When KLiTaNbO6 in #216 is calculated with SevenNet-l3i5 (machine-learned potential), the V/N is 12.9 A^3/atom. When beta-NaFeO2-type lithium thiogallate is calculated with PBEsol, the V/N is 20.2 A^3/atom. In the lab, it shows a volume of 20.01 Å³/atom (diffraction). We ran PBEsol on GST124 in #166 and found that its V/N is 28.8 A^3/atom. We ran rigid-ion Morse (force field) on SnSi2GeO8 in Pmmm and found that its V/N is 9.5 A^3/atom. When InB2P3 in Imm2 is calculated with PBEsol, the V/N is 15.1 A^3/atom. We ran PBEsol on wurtzite GaN in P63mc and found that its V/N is 11.4 A^3/atom. Measurements on it find a volume of 11.52 Å³/atom (diffraction). We ran MACE-MPA-0 (machine-learned potential) on BaSrZrSnO6 in #131 and found that its V/N is 14.7 A^3/atom. We ran PBE on γ''-Ni3Nb in #139 and found that its V/N is 12.4 A^3/atom. Measurements on it find a volume of 12.14 Å³/atom (diffraction). When Li2Ag4ZnGa in P4/mmm is calculated with SevenNet-0 (machine-learned potential), the V/N is 16.1 A^3/atom. We ran PBE on IrCoGeSi in #4 and found that its V/N is 13.3 A^3/atom. When potassium chloride in #221 is calculated with r2SCAN, the V/N is 26.7 A^3/atom. In experiments on KCl (Fm-3m), the volume is 31.15 Å³/atom (diffraction). We ran SevenNet-0 (machine-learned potential) on AlBN2 in #156 and found that its V/N is 8.2 A^3/atom.